{"compound": "bismuth hydride (BiH3)", "space_group": "Pm-3m", "method": "DFT (LDA)", "volume [Å3/atom]": 17.6}
{"compound": "zinc-blende GaSb", "method": "DFT-PBE", "volume [Å3/atom]": 29.9}
{"compound": "B2 TlY", "lab value": "volume = 26.39 Å³/atom (diffraction)", "method": "DFT (LDA)", "volume [Å3/atom]": 25.1}
{"compound": "Ag-Sn compound AgSn3", "space_group": "I4/mmm", "method": "DFT (r2SCAN)", "volume [Å3/atom]": 24.7}
{"compound": "cubic SZn", "system": "+0.5% uniaxial strain parallel to [111]", "lab value": "unstrained SZn (F-43m): volume = 19.09 Å³/atom (diffraction)", "method": "DFT-PBEsol", "volume [Å3/atom]": 19.3}
{"compound": "palladinite (OPd)", "system": "at a pressure of 5 GPa", "lab value": "OPd (P42/mmc) at ambient pressure: volume = 12.23 Å³/atom (diffraction)", "method": "RPBE", "volume [Å3/atom]": 12.9}
{"compound": "BGaP2", "space_group": "P-4m2", "method": "PET-MAD-S 1.6 (machine-learned potential)", "volume [Å3/atom]": 15.6}
{"compound": "rock-salt SY", "system": "(001)-plane biaxial strain: +0.8%", "lab value": "unstrained SY (Fm-3m): volume = 20.65 Å³/atom (diffraction)", "method": "PET-OMAD-S (machine-learned potential)", "volume [Å3/atom]": 20.6}
{"compound": "ordered Hf0.75Ti0.25C", "space_group": "Pm-3m", "method": "PET-OMAD-S (machine-learned potential)", "volume [Å3/atom]": 11.7}
{"compound": "2H graphite (C)", "system": "-1.5% uniaxial strain parallel to [11-20]", "lab value": "unstrained C (P63/mmc): volume = 8.82 Å³/atom (diffraction)", "method": "GFN1-xTB (tight binding)", "volume [Å3/atom]": 8.4}
{"compound": "rhombohedral LaAlO3", "space_group": "R-3c", "system": "at 3 GPa", "lab value": "LaAlO3 (R-3c) at ambient pressure: volume = 10.85 Å³/atom (diffraction)", "method": "PET-OMAD-S (machine-learned potential)", "volume [Å3/atom]": 10.8}
{"compound": "K4Mg4PSb3", "space_group": "I4mm", "method": "PET-OMAD-S (machine-learned potential)", "volume [Å3/atom]": 29.6}
{"compound": "Cu", "space_group": "Fm-3m", "system": "(001)-plane biaxial strain: -0.75%", "lab value": "unstrained Cu (Fm-3m): volume = 11.83 Å³/atom (diffraction)", "method": "DFT-PBE", "volume [Å3/atom]": 11.9}
{"compound": "NaTl-type AlLi", "system": "(001)-plane biaxial strain: -1%", "method": "DFT-PBE", "volume [Å3/atom]": 16.0}
{"compound": "lanthanum yttrium oxide (LaYO3)", "space_group": "P3m1", "method": "PET-OMAD-S (machine-learned potential)", "volume [Å3/atom]": 14.9}
{"compound": "sodium rhodium oxide (NaRhO2)", "space_group": "R-3m", "method": "MACE-MPA-0 (machine-learned potential)", "volume [Å3/atom]": 13.7}